hexagonal Bi2Ge2Te5: calculated and measured properties

### Formation energy
| source | value | notes |
|---|---|---|
| r²SCAN+rVV10 | -0.155 eV/atom | calculated |
| vdW-DF3-opt2 | -0.159 eV/atom | calculated |
| rev-vdW-DF2 | -0.16 eV/atom | calculated |
| rVV10 | -0.168 eV/atom | calculated |
| DFT-LDA | -0.136 eV/atom | calculated |
| r²SCAN+D4 | -0.149 eV/atom | calculated |
| vdW-DF-cx | -0.159 eV/atom | calculated |
| expt. | -210 kJ/mol, or -0.2418 eV/atom | formation enthalpy, powder, 298 K, EMF of concentration cells |